Simulation summary

Q: What does r2SCAN give for Si replacing In in monoclinic AlGaInSb3 (space group #3) (site fraction 1/4)?
A: The lattice constant a is 6.293 Å, the lattice constant b is 6.303 Å, the lattice constant c is 9.795 Å, the mean distance from the doped site to its 4 nearest neighbours is 2.648 Å and the change in volume per atom is -1.173 %.

Q: What does PBEsol give for Ag replacing Ir (next to 3 Ce and 6 Sn) in hexagonal SnIrCe (space group #189) (site fraction 1/9)?
A: The lattice constant a is 7.419 Å, the lattice constant c is 4.052 Å, the mean distance from the doped site to its 9 nearest neighbours is 2.917 Å and the change in volume per atom is 1.290 %.

Task: estimate the r2SCAN result for Zn replacing Ge in tetragonal SnYb2Ge2 (space group #127) (site fraction 1/12) (remark: doubtful: two programs disagree under PBEsol).
Answer: lattice constant a 7.325 Å and lattice constant c 4.295 Å

Task: estimate the r2SCAN+D3(BJ) result for Br replacing Te in trigonal W4SSe6Te (space group #156) (site fraction 1/4).
Answer: lattice constant a 3.298 Å, lattice constant c 26.33 Å, mean distance from the doped site to its 3 nearest neighbours 2.643 Å and change in volume per atom -0.451 %

Q: What does r2SCAN give for Ga replacing Pt in L10 PtCo (site fraction 1/16)?
A: The lattice constant a is 2.665 Å, the lattice constant c is 3.760 Å, the mean distance from the doped site to its 12 nearest neighbours is 2.659 Å and the change in volume per atom is 0.055 %.

Task: estimate the r2SCAN result for Ni substituting for Zn in Ir3ZnGa2 (space group P4/mmm) (1 in 4).
Answer: lattice constant a 3.011 Å, lattice constant c 9.005 Å, mean distance from the doped site to its 8 nearest neighbours 2.602 Å and change in volume per atom -0.561 %

Task: estimate the r2SCAN result for C substituting for N in Ca2Fe2Ge2N (space group C2/m) (1 in 4).
Answer: lattice constant a 10.69 Å, lattice constant b 3.966 Å, lattice constant c 6.935 Å, mean distance from the doped site to its 2 nearest neighbours 1.748 Å and change in volume per atom 0.441 %

Task: estimate the r2SCAN result for Zn substituting for Ni in Cr3Ni (space group Pm-3n) (1 in 8).
Answer: lattice constant a 4.470 Å, mean distance from the doped site to its 12 nearest neighbours 2.528 Å and change in volume per atom 0.719 %

Task: estimate the r2SCAN result for Bi substituting for Si in Ir3Si (space group I4/mcm) (25% Bi).
Answer: lattice constant a 5.314 Å, lattice constant c 8.198 Å, mean distance from the doped site to its 8 nearest neighbours 2.647 Å and change in volume per atom 5.508 %

Q: What does r2SCAN give for Ag2TeO3 (space group P21/c)?
A: The lattice constant a is 4.913 Å, the lattice constant b is 10.38 Å, the lattice constant c is 7.168 Å, the density is 7.125 g/cm³, the mean distance to the nearest neighbour is 2.046 Å and the β of the conventional cell is 93.68 °.
In experiments on it, a = 4.917, b = 10.547, c = 7.004 Å (crystal structure determination, on the paper's own axes).

Task: estimate the r2SCAN result for Sb replacing Mg in monoclinic magnesium sesquicarbide (space group #12) (site fraction 1/24).
Answer: lattice constant a 4.782 Å, lattice constant b 4.707 Å, lattice constant c 5.121 Å, mean distance from the doped site to its 6 nearest neighbours 2.518 Å and change in volume per atom 2.339 %

Task: estimate the r2SCAN result for Ba replacing Ca (site 3 of 5) in tetragonal Ca11Sr (space group #123) (site fraction 1/22).
Answer: lattice constant a 5.688 Å, lattice constant c 16.74 Å, mean distance from the doped site to its 12 nearest neighbours 4.038 Å and change in volume per atom 1.892 %